We ran HSE06@PBE on a 2D sheet of gamma-indium monoselenide [R3m] (3 layers thick) and found that its calculated band-gap energy is 1.31 eV. As measured, InSe (gamma, layered, R3m) has an optical gap of 1.9 eV (few layers, 2 layers, photoluminescence).

When P_S (2-fold site) in orthorhombic antimony trisulfide (Sb2S3) [Pnma] (4.17% P substitution) is calculated with r2SCAN+rVV10, the total magnetic moment per cell is 1 μB and the maximum local spin moment is 0.262 μB.

When Na2TaNbO6 [R3m] is calculated with PBE, the volume is 12.7 Å3/atom.

We ran PET-OMat-S (machine-learned potential) on Nb2WCo9 [R3m] and found that its elastic constant C44 is 104.6 GPa, its Γ-point frequency of the computational cell's topmost phonon branch is 281.4 cm⁻¹, its ν (Hill average) is 0.275, its longitudinal acoustic velocity (polycrystalline average) is 6.011 km/s, its transverse wave speed c_T in a polycrystalline solid is 3.347 km/s and its elastic-constant Debye temperature T_D is 486.2 K.

When Cl_Se in 2H-tungsten diselenide (site fraction 1/16) is calculated with r2SCANh (remark: doubtful: the cell may not be fully relaxed), the calculated widest band gap in the vicinity of the Fermi level is 0.745 eV, the total magnetic moment per cell is 1 μB and the maximum local spin moment is 0.215 μB. In experiments on undoped WSe2 (P63/mmc), the band gap is 1.2 eV (indirect).

We ran r2SCAN on the (110) surface of LiAg2Cd [Fm-3m] (6.9 Å film) and found that its calculated band-gap energy is 0.00 eV.

When Sr_Y (site 3 of 3) in trigonal Y3Sc2InN6 [P3m1] (site fraction 1/9) is calculated with r2SCAN, the calculated widest band gap in the vicinity of the Fermi level is 1.012 eV and the calculated energy gap between occupied and unoccupied states is 0.000 eV.

We ran r2SCAN+D3(BJ)-ATM on the (100) surface of Cd5SSe4 [Imm2] (6.5 Å film) (remark: doubtful: it includes the strain energy of another functional's geometry) and found that its surface formation energy is 0.50 J m-2.